DFT results

| crystal | space group | theory | remark | result | expt. |
|---|---|---|---|---|---|
| orthorhombic PdTiP | Pnma, no. 62 | r²SCAN | metallic, and in good metals electrons carry most of the heat | ratio of bulk to shear moduli (K/G) 2.52; longitudinal wave velocity 6.05 km/s; transverse sound velocity 3.08 km/s; Debye-averaged speed of sound 3.45 km/s; Debye temperature θD 423 K; glass limit of κ_lat 1.1 W m⁻¹ K⁻¹ | - |
| tetragonal Ru2VNb5 | I4/mmm, no. 139 | r²SCAN | - | distance between nearest niobium atoms 2.76 Å; distance between the nearest niobium and ruthenium atoms 2.76 Å; distance between the nearest niobium and vanadium atoms 2.76 Å | - |
| orthorhombic AlYSe3 | Ama2, no. 40 | r²SCAN+rVV10 | - | avg. Bader vol. (Y) 15.1 Å^3; avg. Bader vol. (Al) 6.5 Å^3; avg. Bader vol. (Se) 39.3 Å^3 | - |
| Co2NiPt8 | C2/m | r²SCAN | - | saturation magnetization 0.55 T; Fermi-level spin polarization -31 % | - |
| BaP15 | P-1 | r²SCAN+rVV10 | - | volume 22 Å3/atom | - |
| cubic NbMgSr2O6 | Fm-3m, no. 225 | r²SCAN | - | CIELAB lightness 31; colour parameter a* -3; b* value -10; colour coordinate C* (CIELAB) 11 | - |
| NaZr2F8 | C2/m | r²SCAN | - | plasma frequency ωp 1.10 eV; root-mean-square Fermi velocity 1.31 ×10⁵ m/s; ρ·λ 56.9 ×10⁻¹⁶ Ω m²; plasma frequency along the direction where it is lowest 0.25 eV; maximum plasma frequency 1.58 eV; ρλ along the most favorable axis 28.9 ×10⁻¹⁶ Ω m² | - |
| monoclinic NiSbBO5 | C2/c, no. 15 | HSE06 | - | calculated smallest valence-to-conduction band separation at the same k-point 4.64 eV; calculated Eg^SOC 4.62 eV | - |
| tetragonal SnCu2Pd9 | P4/mmm, no. 123 | r²SCAN | - | Fermi-level density of states 0.86 per eV per atom | - |
| trigonal RuNaKBr6 | P312, no. 149 | r²SCAN+rVV10 | - | valence-band separation Ev1 − Ev2 within the VBM spin channel 0.48 eV | - |
| monoclinic Ir3PaK2O12 | C2, no. 5 | r²SCAN | - | volume 16 Å3/atom | - |
| tetragonal SnZn4Au4 | I4/m, no. 87 | r²SCAN | - | CIELAB lightness 92; colour parameter a* 0.00; b* value 2; colour coordinate C* (CIELAB) 2 | - |
| cubic BiKRbCs | F-43m, no. 216 | r²SCAN+rVV10 | - | distance between the nearest cesium and potassium atoms 3.82 Å; distance between the nearest cesium and rubidium atoms 3.82 Å; distance between the nearest rubidium and bismuth atoms 3.82 Å | - |
| monoclinic SnNa2TeO6 | P21/c, no. 14 | r²SCAN | - | B0 142 GPa | - |
| Y2TaRu5B2 | P4/mbm | r²SCAN | - | imaginary part of the dielectric constant due to interband transitions at 3 eV 23; imaginary part of the dielectric constant due to interband transitions at 5 eV 12 | - |
| monoclinic Ti8Ge2Sb | C2/m, no. 12 | r²SCAN | - | avg. Bader vol. (Ti) 13.8 Å^3; avg. Bader vol. (Ge) 23.6 Å^3; avg. Bader vol. (Sb) 28.3 Å^3 | - |
| C4H14F5InN2 | Ibam | r²SCAN+rVV10 | - | volume 8 Å3/atom | volume = 8.58 Å³/atom (150 K, diffraction) |
| Tl2Cr2USe6 | C2/m | r²SCAN+rVV10 | - | Cr local moment 2.97 Bohr magnetons; U local moment 2.00 Bohr magnetons | - |
| rhombohedral BiBa2At | R-3m, no. 166 | r²SCAN+rVV10 shifted to the HSE06 gap | - | long-wavelength refractive index 2.63; high-frequency dielectric constant 6.92; index of refraction at 589 nm 3.09; birefringence in the long-wavelength limit 0.036; birefringence at 589 nm 0.006; direct-transition absorption onset at α = 1 × 10⁴ cm⁻¹ 1.55 eV | - |
| cubic RbCs2AsCl6 | Fm-3m, no. 225 | r²SCAN+rVV10 shifted to the HSE06 gap | - | long-wavelength refractive index 1.81; high-frequency dielectric constant 3.27; index of refraction at 589 nm 1.86; Abbe number 20; direct-transition absorption onset at α = 1 × 10⁴ cm⁻¹ 4.28 eV; calculated onset energy in excess of the band gap Eg 0.00 eV | - |
| orthorhombic MnSrBr4 | Cccm, no. 66 | r²SCAN+U+rVV10 | - | volume 35 Å3/atom | - |
| CaBi(BF4)F6 | P21/c | r²SCAN | - | me*[010] 1.7 m_0; electron effective mass in a direction tilted 4 degrees from the perpendicular to the ab plane 1.7 m_0; electron effective mass along a direction 4° from [100] 2.0 m_0 | - |
| monoclinic SbAs3Se6 | P21/m, no. 11 | r²SCAN+rVV10 | - | CBM effective mass 0.28 m_0 | - |
| Y2Sc2Si2O | I4/mmm | r²SCAN | - | average imaginary part of the interband relative permittivity (800–2500 nm) 19 | - |
| monoclinic Pt6Ni3V | P21/m, no. 11 | r²SCAN | - | principal EFG component Vzz at the V site -1.17 ×10²¹ V/m²; asymmetry parameter η of the V EFG tensor 0.28; magnitude of the V quadrupole coupling constant 1.46 MHz; highest V NQR frequency 0.311 MHz | - |
| Ca2GaSnN | P21/m | r²SCAN | - | imaginary part of the dielectric constant due to interband transitions at 3 eV 12; imaginary part of the dielectric constant due to interband transitions at 5 eV 9.2 | - |
| monoclinic Pd6Co2Fe | C2/m, no. 12 | r²SCAN | - | avg. Bader vol. (Fe) 10.2 Å^3; avg. Bader vol. (Co) 11.1 Å^3; avg. Bader vol. (Pd) 15.5 Å^3 | - |
| Ag2Ge3Te4 | C2/m | r²SCAN+rVV10 | - | occupied Te 5s band centre relative to the VBM -11.38 eV; number of electrons in occupied 5p states per Te atom 4.3; occupied Te 5p band centre relative to the VBM -2.88 eV | - |
| rhombohedral BiSn3Y8Te4 | R-3m, no. 166 | r²SCAN+rVV10 | - | DOS at EF with SOC 0.20 per eV per atom | - |
| orthorhombic Zn9Ni2Hf3 | Immm, no. 71 | r²SCAN | - | imaginary part of the dielectric constant due to interband transitions at 3 eV 13; imaginary part of the dielectric constant due to interband transitions at 5 eV 10 | - |
| tetragonal AlCo5Mg2B2 | P4/mbm, no. 127 | r²SCAN | - | number of electrons in occupied 3d states per Co atom 8.0; EF-referenced center of mass of the occupied Co 3d partial DOS -1.66 eV; number of electrons in occupied 3p states per Al atom 2.6; EF-referenced center of mass of the occupied Al 3p partial DOS -3.49 eV; number of electrons in occupied 2p states per B atom 2.8; EF-referenced center of mass of the occupied B 2p partial DOS -4.22 eV | - |
| SmIr2B2 | Fddd | r²SCAN | metallic, and in good metals electrons carry most of the heat | ratio of bulk to shear moduli (K/G) 3.90; longitudinal wave velocity 4.72 km/s; transverse sound velocity 2.06 km/s; Debye-averaged speed of sound 2.33 km/s; Debye temperature θD 283 K; glass limit of κ_lat 0.82 W m⁻¹ K⁻¹ | - |